Computed values

When Cs2SCl4Br2 (space group I4/mmm, no. 139) is calculated with r2SCAN+D3(BJ)-ATM, the conduction-band effective mass is 0.60 mₑ.

Experimentally, unstrained SiO2 (Cc) has a volume of 14.74 Å³/atom (diffraction). When SiO2 (space group Cc) (+0.8% biaxial strain in the (010) plane) is calculated with non-SCC DFTB (tight binding), the V/N is 14.5 A^3/atom.